Simulation summary

Ag2 Al1 Cu2 [No. 160], (0001) in-plane biaxial strain of +0.8% by PET-OMAD-S (machine-learned potential) → ΔE vs. the undeformed cell 1.137 meV atom⁻¹, average in-plane normal stress (+ tensile, − compressive) 1.581 GPa
HfTaSe2Te2, sheet, +1% uniaxial strain along a shortest lattice vector by PBEsol (remark: doubtful) → work function 4.41 eV
Cl1 H1 Li2 [No. 166], +2% [11̄00] uniaxial strain by PBE0@PBE → calculated E_gap 5.56 eV
Au1 Cu2 In2 Ni1 [No. 156] by PBEsol → ΔH_f -0.08 eV/atom
Au2 Br3 [No. 167] by PET-OMat-S (machine-learned potential) → lowest Γ-point phonon frequency excluding acoustic modes (imaginary reported as negative) -64.83 cm^-1
Ga3 P2 Sb1 [No. 156], using the In₃P₂Sb cell parameters by MACE-MPA-0 (machine-learned potential) → bulk modulus B_0 14 GPa
Ca1 Si2 [No. 225] by PBEsol → average DOS within approximately ±0.2 eV of the Fermi level 0.444 states/eV per atom, relative energy E_rel (reference: R3̄m structure) 872.4 meV atom⁻¹
Ba2 O6 Sc1 Ta1 [No. 123], +0.5% [100] uniaxial strain by rSCAN → ΔE vs. the undeformed cell 0.255 meV atom⁻¹, axial stress under uniaxial loading (tensile positive) 1.417 GPa
Fe₂AlB₂ MAB phase, (001) in-plane biaxial strain of -1.6% by MACE-MPA-0 (machine-learned potential) → ΔE vs. the undeformed cell 6.336 meV atom⁻¹, average in-plane normal stress (+ tensile, − compressive) -7.622 GPa
Al3 Ga2 In1 Sb6 [No. 6] by PBEsol (remark: without LO-TO splitting) → maximum zone-center phonon frequency (no LO-TO splitting) 319 cm^-1
B3 N8 Ta3 [No. 6] by PET-OMat-S+D3(BJ) (machine-learned potential) → ΔH_f -0.59 eV/atom
N2 O1 Ta1 Ti1 [No. 69] by PBEsol → ΔH_f -1.35 eV/atom
Nb1 S4 Sn1, two-dimensional structure, uniaxially strained in-plane by -0.75%, normal to a shortest lattice vector by RPBE → work function 5.56 eV
Al1 Co2 Ir1 Ti2 [No. 38] by PBEsol → V/N 13.1 Å^3/atom
Ba1 Ca1 O6 Sn2 [No. 123] by PBE → calculated E_gap 0.83 eV
CaCNSb [R3m] by PBEsol → ΔH_f -0.04 eV/atom
tetragonal BaTiO₃ [No. 99] by PBEsol → relative energy E_rel (reference: Pm3̄m structure) -2.78 meV atom⁻¹
Ni3 O6 Se1 [No. 146] by HSE06 (remark: not the ground state) → net magnetization 0.60 Bohr magnetons per atom
half-Heusler NiMnSb by r²SCAN → V/N 17.0 Å^3/atom [experiment: volume = 17.16 Å³/atom (diffraction)]
Ag1 I1 [No. 225], (001) in-plane biaxial strain of -0.8% by PBE+D3 → V/N 28.1 Å^3/atom [experiment: unstrained Ag1 I1 (P6mm): volume = 34.45 Å³/atom (diffraction)]
Ag1 Ce1 Sn1 [No. 186] by PBEsol (remark: doubtful) → average DOS within approximately ±0.2 eV of the Fermi level 2.153 states/eV per atom, spin polarization near the Fermi level 92.47 %
As1 Ga2 In1 N2 [No. 156], (112̄0) in-plane biaxial strain of -3% by PBEsol → V/N 15.7 Å^3/atom
Hf2TiC3 [P-3m1], +1.5% biaxial strain in the (0001) plane, other dimensions held by LDA (VWN) → average DOS within approximately ±0.2 eV of the Fermi level 0.155 states/eV per atom
Föppl-structure LiO, +1.5% equibiaxial strain in (0001), other strain components zero by PBEsol (remark: doubtful) → directionally averaged hole effective mass (harmonic mean) 2.658 m₀
Ba2 O6 Sn1 Ti1 [No. 25], +1.6% [001] uniaxial strain, lateral dimensions fixed by rigid-ion Morse (force field) (remark: doubtful) → ΔE vs. the undeformed cell 2.513 meV atom⁻¹, axial stress under uniaxial loading (tensile positive) 3.639 GPa
O6 Pb1 Sr1 Zr2 [No. 121], +3% [100] uniaxial strain by PBEsol (remark: doubtful) → directionally averaged hole effective mass (harmonic mean) 1.624 m₀
TiTa2NbCo8 [R3m] by PBEsol → V/N 12.1 Å^3/atom
In1 S1, two-dimensional structure, biaxial strain ε_∥ = -1% by PBE → electron affinity χ 3.74 eV
Au1 Cu1 O2 Rb2 [No. 12], using the Cs₂AuCuO₂ cell parameters by B3LYP → calculated E_gap 2.51 eV
Au1 I1 [No. 138] by r²SCAN+D3(BJ) → a-axis length 4.301 Å, density ρ 8.309 g/cm³ [experiment: a = 4.35 Å (Au1 I1 type, tetragonal), density = 8.25 g/cm³ (293 K, pycnometry)]
Mg3 O7 Zn4 [No. 160], R3m-ordered, unlike-pair fraction 29% by rigid-ion Morse (force field) (remark: without LO-TO splitting) → maximum zone-center phonon frequency (no LO-TO splitting) 715 cm^-1
Pt1 S2 Se2 Zr1, two-dimensional structure by revPBE (remark: doubtful) → IP 5.27 eV